{"compound": "ordered Hg₀.₅Zn₀.₅Se", "space_group": "Cm, #8", "method": "HSE06", "lattice constant a [Å]": 7.263, "lattice constant b [Å]": 4.194, "lattice constant c [Å]": 7.304, "density [g/cm³]": 6.707, "mean distance to the nearest neighbour [Å]": 2.522, "β of the conventional cell [°]": 109.4}
{"compound": "NiMgC₂", "space_group": "P4/nmm, #129", "method": "PET-OMat-S (machine-learned potential)", "elastic constant C44 [GPa]": 27.37, "Poisson's ratio (Hill average)": 0.321, "longitudinal speed of sound in a polycrystal [km/s]": 7.005, "transverse speed of sound in a polycrystal [km/s]": 3.595, "elastic Debye temperature [K]": 548.2}
{"compound": "Cu₂AgAlNi₁₂", "space_group": "P1̄, #2", "system": "(010)-plane biaxial strain: +3%", "method": "HSE06", "density of states within about 0.4 eV of the Fermi level [states/eV per atom]": 0.275, "spin polarisation near the Fermi level [%]": -17.45, "largest spin moment on one atom [μB]": 0.988}
{"compound": "manganese triiodide", "space_group": "P6₃/mcm, #193", "method": "HSE06", "computed band gap [eV]": 0.00}
{"compound": "SnCdCu₂O₄", "space_group": "C2, #5", "method": "rev-vdW-DF2", "lattice constant a [Å]": 7.814, "lattice constant b [Å]": 8.206, "lattice constant c [Å]": 5.518, "density [g/cm³]": 5.595, "mean distance to the nearest neighbour [Å]": 2.005, "β of the conventional cell [°]": 134.9}
{"compound": "IrNb", "space_group": "Pmma, #51", "method": "PBEsol", "reflectance at 589 nm [%]": 55.95, "extinction coefficient at 589 nm": 3.396, "refractive index at 193 nm": 1.270, "extinction coefficient at 193 nm": 2.636}
{"compound": "Al₄Ga₄Te₃SeS₄", "space_group": "P3m1, #156", "system": "under uniaxial strain of -1.5% in the [112̄0] direction", "method": "rev-vdW-DF2", "remark": "doubtful", "hole mass (harmonic mean over directions) [m_e]": 0.260}
{"compound": "lead zinc tungstate", "space_group": "I4/m, #87", "method": "r2SCAN", "computed band gap [eV]": 2.73}
{"compound": "Ga₃Se₄", "space_group": "R3̄m, #166", "method": "r2SCAN-L", "remark": "doubtful: it includes the strain energy of another functional's geometry", "formation energy [eV/atom]": -0.49}
{"compound": "rhombohedral MnLa₂NiO₆", "method": "HSE06", "magnetic moment [μB/atom]": 0.50, "lab value": "MnLa2NiO6 (P21/c): saturation moment per atom 0.424 μB (polycrystal, magnetisation at 5 K and 5 T)"}
{"compound": "Ba3Al2O6", "space_group": "I4/mmm", "method": "AM05", "hole mass (harmonic mean over directions) [m_e]": 1.089}
{"compound": "BiSm₂O₂", "space_group": "I4/mmm, #139", "method": "PBEsol+SOC", "magnetic moment [μB/atom]": 2.05}
{"compound": "Co₇Rh", "space_group": "P6̄m2, #187", "method": "r2SCAN", "density of states within about 0.2 eV of the Fermi level [states/eV per atom]": 0.778, "spin polarisation near the Fermi level [%]": -63.22, "largest spin moment on one atom [μB]": 1.931}
{"compound": "Y2CuAgSe4", "space_group": "Pm", "method": "PBEsol", "remark": "doubtful", "electron effective mass [m_e]": 0.67}
{"compound": "Pd₅VTe", "space_group": "P4/mmm, #123", "system": "under uniaxial strain of -1.5% in the [001] direction", "method": "r2SCAN", "magnetic moment [μB/atom]": 0.00}
{"compound": "C₂H₅N₃O₃", "space_group": "Cc, #9", "system": "2 GPa", "method": "rVV10", "remark": "doubtful", "hole mass (harmonic mean over directions) [m_e]": 3.418}